Computed values

Sc8Mn3SnN2 [Amm2], on the lattice of Sc8SnGe3N2 / HISS / net magnetization 0.61 μB/atom
Yb2AgAuIn4 [Amm2] / MACE-MPA-0 (machine-learned potential) / atomic volume 24.3 Å³ per atom
CaInSeS [R3m, #160] / SevenNet-0 (machine-learned potential) / lowest zone-centre optic mode frequency (negative when imaginary) 34.52 cm^-1
potassium sodium manganese hydride KNaMnH6 [P4/nmm, #129] / AM05 (remark: doubtful) / directional harmonic mean hole mass ⟨1/mh*⟩⁻¹ 2.176 m0
FeMoS4Cl [P4/nmm, #129] / vdW-DF2 / maximum atom-resolved spin moment 3.029 μB
V3GeN2 [P63/mmc, #194] / SOGGA11 / calculated band gap 0.00 eV
ZrFe2Sn intermetallic [Fm-3m, #225], in the ZrRu2Sn lattice / WC / net magnetization 0.77 μB/atom
C7H3ClN2O2 [P-1, #2], +1.6% [010] uniaxial strain / r2SCAN+D3(BJ) / atomic volume 12.2 Å³ per atom; vs measured: unstrained C7H3ClN2O2 (P-1): volume = 12.91 Å³/atom (294 K, diffraction)
CaSnTeO6 [P312], +1% uniaxial strain along [1-100] / RS-DDH / calculated minimum direct band gap 5.888 eV
WSe2 [P-6m2], at 8 GPa / AK13 / directional harmonic mean hole mass ⟨1/mh*⟩⁻¹ 1.095 m0; vs measured: WSe2 (1H monolayer, P63/mmc): hole mass = 0.42 m_e (monolayer, doped, scanning SET compressibility)
BiGaO2S [P4mm, #99] / LDA (remark: without LO-TO splitting) / top zone-centre optical mode 522 cm^-1
SrAg6Sn2 intermetallic [P4/mmm, #123] / PBEsol (remark: without LO-TO splitting) / top zone-centre optical mode 178 cm^-1